First-principles data

Task: estimate the MACE-MPA-0+D3(BJ) (machine-learned potential) result for Bi4OSe4Te in Cm, #8 (remark: without LO-TO splitting).
Answer: highest optical phonon frequency at Γ 348 cm-1

Task: estimate the MACE-MPA-0 (machine-learned potential) result for KCo2Hg9 in P6/mmm, #191.
Answer: ΔEf 0.15 eV atom⁻¹

Q: What does PBE give for Ir3Si in Pm-3m, #221 (remark: without LO-TO splitting)?
A: The highest optical phonon frequency at Γ is 202 cm-1.

Q: What does revPBE give for SrTiO3 in P4mm, #99?
A: The average volume per atom is 12.6 A^3/atom.
Experimentally, SrTiO3 (Pm-3m) has a volume of 11.91 Å³/atom (diffraction).

Q: What does PET-MAD-S 1.6 (machine-learned potential) give for YLuO3 in P-3m1, #164 (+0.5% (0001) biaxial strain)?
A: The strain energy is 0.657 meV atom⁻¹ and the avg. in-plane stress (+ = tension) is 1.583 GPa.

Task: estimate the GW (G₀W₀@PBE) result for MgZnO2 in R3m (+2.4% uniaxial strain along [11-20]).
Answer: computed direct band gap 3.129 eV
Measurements on MgZnO2 (alloy, P63mc) find a band gap of 4.5 eV (film).

Task: estimate the r²SCAN result for Sr2HfZrO6 in Pmm2 (at 6 GPa) (remark: doubtful).
Answer: directional harmonic mean hole mass ⟨1/mh*⟩⁻¹ 1.235 m_e

Q: What does PBE give for WMoO6 in P4/mmm (at 5 GPa)?
A: The density of states within about 0.2 eV of the Fermi energy is 0.113 states/eV per atom.

Task: estimate the PBE result for Mg2TiSiO6 in R3, #146.
Answer: ΔEf -2.79 eV atom⁻¹

Q: What does PET-OMAD-S (machine-learned potential) give for Mg2Al5 in C2/m, #12 (remark: without LO-TO splitting)?
A: The highest optical phonon frequency at Γ is 296 cm-1.

Task: estimate the PBEsol result for delafossite CuRhO2 (+0.75% shear deformation between [0001] and [1-100]) (remark: without LO-TO splitting).
Answer: highest optical phonon frequency at Γ 688 cm-1

Q: What does PBE+D3(BJ) give for CdZnP2S6 in C2, #5 ((001)-plane biaxial strain: +2%, cell clamped out of plane)?
A: The strain energy is 6.453 meV atom⁻¹ and the avg. in-plane stress (+ = tension) is 2.618 GPa.